DFT results

formula  space group  case  method  remark  result  observed
BiGeTb  No. 63  -  HSEsol  -  D(E) averaged from about 0.2 eV below to about 0.2 eV above E<sub>F</sub> 0.306 states/eV per atom; spin polarization near E<sub>F</sub> -1.21 %; maximum local spin moment 6.072 μ_B  -
Co<sub>2</sub>Si (dicobalt silicide)  No. 225  -  HSE06 hybrid DFT  doubtful  magnetic moment per atom 0.43 μ_B/atom  -
Cd<sub>2</sub>HgSSe<sub>2</sub>  No. 156  -  HLE17  -  orientationally averaged effective hole mass (harmonic average) 0.264 mₑ  -
Al<sub>3</sub>CaFe<sub>2</sub>  No. 123  -  HISS  -  theoretical energy gap 0.00 eV  -
HfPtSSe<sub>3</sub>  No. 156  at 6 GPa  rVV10  -  V/N 21.0 A^3/atom  -
Br<sub>4</sub>HgPb<sub>2</sub>  No. 12  -  GGA-PBEsol  without LO-TO splitting  ω<sub>max</sub>(Γ) 123 cm⁻¹  -
Al<sub>3</sub>CuPt<sub>2</sub>  No. 123  -  GGA-PBEsol  -  theoretical energy gap 0.00 eV  -
beta-GeO<sub>8</sub>P<sub>2</sub>Sr  -  -0.5% uniaxial strain along [010]  MACE-MPA-0+D3(BJ) (machine-learned potential)  -  V/N 12.4 A^3/atom  unstrained GeO8P2Sr (C2/c): volume = 12.17 Å³/atom (293 K, diffraction)